| Formula | Symmetry | Case | Functional | Result | observed |
|---|---|---|---|---|---|
| Mg2CaAs2 | P-3m1, no. 164 | - | DFT (PBE) | density 3.340 g/cc; mean nearest-neighbour (NN) spacing 2.749 Å; cell length a 4.378 Å; cell parameter along the c axis 7.146 Å; mean bond length between the As site and its 7 nearest neighbours 2.859 Å | density 3.4 g/cm³ (Al2CaSi2 type, X-ray density), a = 4.34, c = 7.13 Å (CaAl2Si2 type, trigonal, literature diffraction) |
| RuCS | Pmn21, no. 31 | -1.2% biaxial strain parallel to (100) | DFT (PBE) | cell length a 2.877 Å; b-axis length 5.375 Å; cell parameter along the c axis 4.537 Å; density 6.871 g/cc; mean nearest-neighbour (NN) spacing 1.851 Å; minimum distance from S to its nearest neighbors 1.756 Å | - |
| ZrTaC2 | P4/mmm | +2.25% shear strain between [001] and [110] | DFT (PBEsol) | mean nearest-neighbour (NN) spacing 2.265 Å; minimum distance from C to its nearest neighbors 2.265 Å; longest C–X distance (X = first-shell neighbor) 2.278 Å | - |
| HfNb3O8 | C222, no. 21 | - | DFT (PBEsol) | density 6.631 g/cc; mean nearest-neighbour (NN) spacing 2.011 Å; cell length a 5.706 Å; b-axis length 8.996 Å; cell parameter along the c axis 5.710 Å; mean bond length between the Hf site and its 6 nearest neighbours 2.063 Å | - |
| Ni4ScGe2 | P42/mnm, no. 136 | - | DFT (PBE) | formation enthalpy -0.50 eV per atom | - |
| GaInSc2O6 | R3, no. 146 | -2% axial strain in the [0001] direction | DFT (PBEsol) | cell length a 5.290 Å; cell parameter along the c axis 13.88 Å; density 5.488 g/cc; mean nearest-neighbour (NN) spacing 2.012 Å; minimum distance from O to its nearest neighbors 1.957 Å; longest O–X distance (X = first-shell neighbor) 2.261 Å | - |
| Ga2In2SSe3 | R3m, no. 160 | - | PET-OMAD-S+D3(BJ) (machine-learned potential) | Hill shear modulus 13.97 GPa; E_VRH 37.38 GPa; elastic tensor component C11 80.37 GPa; elastic tensor component C12 33.23 GPa; elastic tensor component C13 17.05 GPa; elastic tensor component C33 59.44 GPa | - |
| HfSnO4 | P4/mmm | - | r2SCAN meta-GGA | static dielectric constant ε_0 26.5 | - |